{"formula": "Y₂NBi", "sg": "P4/nmm, no. 129", "case": "+2% (110) biaxial strain, out-of-plane dimension fixed", "xc": "r2SCAN+SOC", "electronic DOS in a window of about ±0.2 eV centered on the Fermi energy [states/eV per atom]": 0.066, "E_strained − E_unstrained [meV/atom]": 10.48, "avg. in-plane stress (+ = tension) [GPa]": 3.400}
{"formula": "CaLaNO", "sg": "R3m, no. 160", "xc": "PET-OMat-S (machine-learned potential)", "second-order elastic constant C44 [GPa]": 48.58, "VRH Poisson's ratio": 0.266, "aggregate compressional wave velocity VP [km s⁻¹]": 5.784, "transverse sound velocity vt of the polycrystalline aggregate [km s⁻¹]": 3.264, "Debye temperature (elastic) [K]": 422.2}
{"formula": "BaSr2La", "sg": "P4/mmm", "xc": "PBEsol", "crystallographic density Dx [g/cm^3]": 3.885, "average nearest-neighbor distance ⟨dNN⟩ [Å]": 3.911, "length of lattice vector a [Å]": 4.363, "c-axis lattice parameter [Å]": 10.14, "mean distance d_avg of the 13 nearest atoms from the Sr site [Å]": 4.151}
{"formula": "CoNi₃Ga₄Ge₄ (cobalt nickel gallium germanide)", "sg": "I4̄2m, no. 121", "xc": "r²SCAN", "lowest optical phonon frequency at Γ (imaginary shown as negative) [cm^-1]": 102.3}
{"formula": "Cd₂Zn₂S₃Te", "sg": "P3m1, no. 156", "case": "using the Mg₂Zn₂S₃Te cell parameters", "xc": "HSE06", "theoretical minimum direct band gap [eV]": 0.525}
{"formula": "perovskite KMgF3", "sg": "Pm-3m", "case": "+1.12% shear strain between [001] and [110]", "xc": "OFR2", "E_strained − E_unstrained [meV/atom]": 0.235, "shear stress τ [GPa]": 0.550}
{"formula": "Ti", "sg": "P6/mmm", "case": "+1.5% uniaxial strain along [0001]", "xc": "GFN1-xTB (tight binding)", "cell volume per atom [Å3/atom]": 18.4, "experiment": "unstrained Ti (P63/mmc): volume 17.64 Å³/atom (diffraction)"}
{"formula": "Ca-Ir compound Ca₂Ir", "sg": "Fm3̄m, no. 225", "xc": "WC", "electronic DOS in a window of about ±0.2 eV centered on the Fermi energy [states/eV per atom]": 0.806, "Fermi velocity averaged over the Fermi surface [10⁵ m/s]": 3.851}
{"formula": "Y-Sc-Sn compound YScSn₂", "sg": "Amm2, no. 38", "xc": "SevenNet-0 (machine-learned potential)", "formation enthalpy [eV per atom]": -0.71}
{"formula": "V2Pb", "sg": "I4/mmm", "xc": "HSE06", "theoretical bandgap [eV]": 0.00}
{"formula": "InAl₃P₂As₂", "sg": "Cmm2, no. 35", "case": "using the InAl₃P₂Sb₂ cell parameters", "xc": "GW (G₀W₀@HSE06)", "theoretical minimum direct band gap [eV]": 1.897}
{"formula": "InAl₂P₃ (indium aluminum phosphide)", "sg": "Imm2, no. 44", "case": "+2.4% (001) biaxial strain, out-of-plane dimension fixed", "xc": "WC", "theoretical minimum direct band gap [eV]": 1.628}
{"formula": "CuZn3Te4", "sg": "P-43m", "xc": "r²SCAN", "remark": "without LO-TO splitting", "ω_max(Γ) [cm^-1]": 180}
{"formula": "Mn2CoZn", "sg": "P4mm", "case": "+1.5% biaxial strain in the (100) plane", "xc": "r²SCAN", "remark": "without LO-TO splitting", "ω_max(Γ) [cm^-1]": 253}
{"formula": "Y-Ti compound YTi₂", "sg": "R3̄m, no. 166", "xc": "MACE-MPA-0 (machine-learned potential)", "second-order elastic constant C44 [GPa]": 21.71, "VRH Poisson's ratio": 0.334, "aggregate compressional wave velocity VP [km s⁻¹]": 4.529, "transverse sound velocity vt of the polycrystalline aggregate [km s⁻¹]": 2.262, "Debye temperature (elastic) [K]": 273.2}
{"formula": "WZ aluminum arsenide", "xc": "PET-OMAD-S (machine-learned potential)", "VRH shear modulus G [GPa]": 35.31, "isotropic Young's modulus in the Voigt–Reuss–Hill (VRH) scheme [GPa]": 90.73, "second-order elastic constant C11 [GPa]": 121.8, "second-order elastic constant C12 [GPa]": 52.90, "second-order elastic constant C13 [GPa]": 35.54, "second-order elastic constant C33 [GPa]": 141.2, "experiment": "AlAs (F-43m): shear modulus 44 GPa, Young's modulus 116 GPa"}
{"formula": "Zr-Ti-Ta-Mo compound ZrTiTa₂Mo₆", "sg": "Amm2, no. 38", "case": "(001) biaxial strain, ε = -1.5%", "xc": "HSE06", "theoretical bandgap [eV]": 0.00}
{"formula": "CsLi₂Au₃Br₆ (cesium lithium gold bromide)", "sg": "C2/m, no. 12", "xc": "PBEsol", "effective mass of electrons [m_0]": 0.33}
{"formula": "TiZrGe (titanium zirconium germanide)", "sg": "P4/nmm, no. 129", "xc": "HSE06", "remark": "doubtful: it includes the strain energy of another functional's geometry", "formation enthalpy [eV per atom]": -0.47}
{"formula": "In₄GaPAs₄", "sg": "Imm2, no. 44", "case": "-1.6% uniaxial deformation along [010]", "xc": "r²SCAN", "length of lattice vector a [Å]": 4.219, "b [Å]": 4.160, "c-axis lattice parameter [Å]": 30.21, "crystallographic density Dx [g/cm^3]": 5.384, "average nearest-neighbor distance ⟨dNN⟩ [Å]": 2.564, "shortest In nearest-neighbour distance [Å]": 2.562}
{"formula": "Rh-Cu-Pb compound Rh₂CuPb", "sg": "Fm3̄m, no. 225", "xc": "PET-MAD-S 1.6 (machine-learned potential)", "formation enthalpy [eV per atom]": -0.05}
{"formula": "Ba₂Zn₄AlGaSn₂", "sg": "Amm2, no. 38", "xc": "HSE06", "cell volume per atom [Å3/atom]": 24.3}
{"formula": "stishovite (silicon dioxide)", "sg": "P4₂/mnm, no. 136", "case": "-3% uniaxial deformation along [100]", "xc": "HSE06", "theoretical minimum direct band gap [eV]": 7.867, "experiment": "unstrained SiO2 (P42/mnm): optical gap 8.75 eV (single crystal, 290 K, optical absorption threshold)"}
{"formula": "Co-Al compound CoAl₄", "sg": "I4/m, no. 87", "xc": "EAM (force field)", "cell volume per atom [Å3/atom]": 15.5}
{"formula": "rock-salt GaN", "sg": "Fm-3m", "case": "+4.5% biaxial strain in the (110) plane", "xc": "AM05", "cell volume per atom [Å3/atom]": 10.1, "experiment": "unstrained GaN (P63mc): volume 11.52 Å³/atom (diffraction)"}
{"formula": "Hf-Sc-Ru-Ga compound Hf₅ScRu₄Ga₂", "sg": "I4/mmm, no. 139", "xc": "PBEsol", "cell volume per atom [Å3/atom]": 16.9}
{"formula": "barium metaniobate (BaNb₂O₆)", "sg": "C2/m, no. 12", "xc": "PBEsol", "remark": "without LO-TO splitting", "ω_max(Γ) [cm^-1]": 838}
{"formula": "Mg-Y-Lu compound Mg₂Y₃Lu", "sg": "P4/mmm, no. 123", "xc": "MACE-MPA-0 (machine-learned potential)", "cell volume per atom [Å3/atom]": 28.9}
{"formula": "Sn₂PtS₃Se₃", "sg": "Cm, no. 8", "xc": "r2SCAN+rVV10", "length of lattice vector a [Å]": 19.11, "b [Å]": 3.703, "c-axis lattice parameter [Å]": 5.902, "crystallographic density Dx [g/cm^3]": 6.087, "average nearest-neighbor distance ⟨dNN⟩ [Å]": 2.519, "conventional unit cell angle β [°]": 90.04}
{"formula": "V₂RhC (vanadium rhodium carbide)", "sg": "P6₃/mmc, no. 194", "xc": "OFR2", "remark": "doubtful: it includes the strain energy of another functional's geometry", "formation enthalpy [eV per atom]": -0.56}
{"formula": "Ni2Se", "sg": "Cmcm", "xc": "LDA", "lowest optical phonon frequency at Γ (imaginary shown as negative) [cm^-1]": 99.12}
{"formula": "CsAcSe₂ (cesium actinium selenide)", "sg": "R3̄m, no. 166", "xc": "PBEsol", "cell volume per atom [Å3/atom]": 37.3}